scandium titanium silicide (ScTiSi), slab model of the (001) surface, about 7 Å thick, orientation given in the ordered crystal's axes, with zirconium in place of the outermost scandium by DFT (LDA) (remark: doubtful) -> electron work function 3.49 eV
orthorhombic Ca-Au-Ga compound Ca2AuGa (010) (Amm2, orthorhombic), film thickness 4.1 Å by DFT (LDA) -> theoretical VBM–CBM gap 0.00 eV
trigonal Mo2V2S3Se5 (P3m1, trigonal), Bi on the vanadium site (Bi_V) (next to 6 Se), 1 of 6 replaced by N12 (remark: doubtful: it includes the strain energy of another functional's geometry) -> substitution energy 4.05 eV
hexagonal Nb-Zn compound NbZn3 (P-6m2, hexagonal) by DFT-PBEsol -> volume 15.1 Å³/atom; vs experiment: NbZn3 (Pm-3m): volume = 15.22 Å³/atom (diffraction)